Simulation summary

PET-OMat-S (machine-learned potential) gives monoclinic ordered InTe0.5Se0.25S0.25 [Cm, monoclinic] a V/N of 31.2 Å³/atom. MACE-MPA-0 (machine-learned potential) predicts that orthorhombic LaScAl2O6 (lanthanum scandium aluminum oxide) [Imm2, orthorhombic] (at 1.5 GPa) has a V/N of 10.5 Å³/atom. PBE predicts that trigonal CsTlSnF6 (cesium thallium tin fluoride) [P3m1, trigonal] has a V/N of 21.6 Å³/atom. PET-OMAD-S (machine-learned potential) gives monoclinic ordered Zr0.5Ti0.5TaIr2Si2 [Pm, monoclinic] (-2% biaxial strain parallel to (001)) a V/N of 14.4 Å³/atom. PBE+D3 predicts that rhombohedral Ag3BiO3 (silver bismuth oxide) [R3c, rhombohedral] has a V/N of 16.9 Å³/atom. Experiment gives Ag3BiO3 (I41) a volume of 15.83 Å³/atom (diffraction). PET-OMat-S (machine-learned potential) predicts that W2CrO9 [Cmmm] has a V/N of 14.0 Å³/atom. MEAM (force field) gives orthorhombic intermetallic NiFe [Pmmn, orthorhombic] a V/N of 11.5 Å³/atom. Experimentally, NiFe (P4/mmm) has a volume of 11.49 Å³/atom (diffraction). MACE-MPA-0 (machine-learned potential) gives tetragonal BaCuNiP2 (barium copper nickel phosphide) [I-4m2, tetragonal] a V/N of 19.3 Å³/atom. PBE gives orthorhombic CN4Si2 [Aea2, orthorhombic] (-2% biaxial strain parallel to (001)) a V/N of 13.1 Å³/atom. PBE+U predicts that cubic PrMn4Fe3O12 (praseodymium manganese iron oxide) [Im-3, cubic] has a V/N of 10.7 Å³/atom. PET-MAD-S 1.6 (machine-learned potential) gives monoclinic VW2MoSi8 (vanadium tungsten molybdenum silicide) [P2/m, monoclinic] (-1% biaxial strain parallel to (010)) a V/N of 12.9 Å³/atom. PBE+D3(BJ) predicts that monoclinic ordered W0.25Mo0.75SSe [Cm, monoclinic] (+4.5% [001] uniaxial strain) has a V/N of 19.1 Å³/atom. PET-MAD-S 1.6+D3(BJ) (machine-learned potential) predicts that rhombohedral ordered Ga0.75Al0.25P0.25As0.75 [R3m, rhombohedral] has a V/N of 21.8 Å³/atom. PBE predicts that monoclinic ordered CdS0.5Te0.5 [Cm, monoclinic] has a V/N of 31.0 Å³/atom. MACE-MPA-0 (machine-learned potential) predicts that MnS [P4/nmm] (at 2 GPa) has a V/N of 17.3 Å³/atom. In the lab, MnS (F-43m) at ambient pressure shows a volume of 21.95 Å³/atom (diffraction). PET-OMat-S (machine-learned potential) predicts that hexagonal tungsten mononitride [P6_3mc, hexagonal] has a V/N of 11.9 Å³/atom. As measured, WN (P-6m2) has a volume of 10.23 Å³/atom (diffraction).